According to DFT-LDA, MgZn4S4Se (space group Imm2) (remark: doubtful: it includes the strain energy of another functional's geometry) has a ΔHf of -0.96 eV per atom. At the r2SCAN meta-GGA level, TiMoCo3Pt3 (space group P-4m2) (-0.75% biaxial strain in the (001) plane) shows a magnetic moment of 0.48 μB per atom. According to GGA-PBEsol, hexagonal Na2AgAuS2 (space group P-6m2) (remark: doubtful: the cell is unstable against strain in DFT) has a C11 of 75.39 GPa, a C12 of 127.9 GPa, a C13 of 18.04 GPa, a C33 of 34.41 GPa and a C44 of 10.98 GPa. According to PET-OMat-S (machine-learned potential), tetragonal Sn6Si3C (space group I-4m2) has a volume of 26.8 A^3/atom. At the HSE06 hybrid DFT level, monoclinic Ag2SiSe3 (space group Cc) shows a volume of 24.5 A^3/atom. According to rVV10, tetragonal Ba2HfO4 (space group I4/mmm) has a calculated min. direct gap of 3.532 eV. At the DFT-LDA level, monoclinic In2Ti2O7 (space group C2/m) (remark: doubtful: it includes the strain energy of another functional's geometry) shows a ΔHf of -2.69 eV per atom. At the rSCAN level, tetragonal Sr2Ca2Sb2Se (space group I4/mmm) shows a hole eff. mass (directional harmonic avg.) of 0.364 m_0. At the HSE06 hybrid DFT level, TaCo (space group Pm-3m) (-1% biaxial strain in the (001) plane) (remark: not the ground state) shows an electronic density of states near the Fermi level (within about 0.2 eV) of 0.204 states/eV per atom, a spin polarization near EF of 25.50 % and a maximum atom-resolved spin moment of 1.873 μ_B. According to SevenNet-l3i5 (machine-learned potential), tetragonal Ba2Pb4HfO8 (space group I4/mmm) (at 6 GPa) has a volume of 18.3 A^3/atom. According to GGA-PBEsol, trigonal PdNi6Ag2In3 (space group P3m1) has an electronic density of states near the Fermi level (within about 0.4 eV) of 0.860 states/eV per atom. According to r2SCAN meta-GGA, hexagonal Ni3Sn (space group P6_3/mmc) (+1% uniaxial strain along [11-20]) has a volume of 12.6 A^3/atom. Experimentally, unstrained Ni3Sn (P63/mmc) has a volume of 12.89 Å³/atom (diffraction).